[MACE-MPA-0 (machine-learned potential)] Pb2BiNbO6 (No. 123) (remark: without LO-TO splitting): highest-frequency Γ mode without LO–TO splitting = 690 cm^-1
[optB88-vdW] Cu2Se (copper(I) selenide) (No. 224) (remark: without LO-TO splitting): highest-frequency Γ mode without LO–TO splitting = 322 cm^-1
[LDA] Rb2SBr4 (No. 139) (remark: without LO-TO splitting): highest-frequency Γ mode without LO–TO splitting = 247 cm^-1
[PET-OMAD-S+D3(BJ) (machine-learned potential)] wurtzite GaAs (P63mc), +1.5% biaxial strain in the (11-20) plane (remark: without LO-TO splitting): highest-frequency Γ mode without LO–TO splitting = 261 cm^-1; vs experiment: GaAs (P63mc): highest zone-centre phonon = 267 cm⁻¹ (nanostructure, Raman scattering at room temperature)
[PET-OMat-S (machine-learned potential)] CsLiO (P4/nmm) (remark: without LO-TO splitting): highest-frequency Γ mode without LO–TO splitting = 530 cm^-1
[MACE-MPA-0 (machine-learned potential)] MgPt2Cd (I4/mmm) (remark: without LO-TO splitting): highest-frequency Γ mode without LO–TO splitting = 250 cm^-1
[LDA] Ir3In (Pm-3m), on the lattice of Pt3In (remark: without LO-TO splitting): highest-frequency Γ mode without LO–TO splitting = 198 cm^-1
[PET-OMat-S (machine-learned potential)] NiCu2Sn2 (No. 187) (remark: without LO-TO splitting): highest-frequency Γ mode without LO–TO splitting = 234 cm^-1
[PBEsol] LaScCu2O2Te2 (P4mm), on the lattice of YScCu2O2Te2 (remark: without LO-TO splitting): highest-frequency Γ mode without LO–TO splitting = 481 cm^-1
[HSE06] HfTiMoPt (No. 99) (remark: doubtful: differences from other cells or methods may come from unequal k-meshes, smearings or other settings; without LO-TO splitting): highest-frequency Γ mode without LO–TO splitting = 281 cm^-1
[HSE06] C15b HfNi5 (remark: without LO-TO splitting): highest-frequency Γ mode without LO–TO splitting = 402 cm^-1
[LDA] ScCo (No. 221) (remark: without LO-TO splitting): highest-frequency Γ mode without LO–TO splitting = 224 cm^-1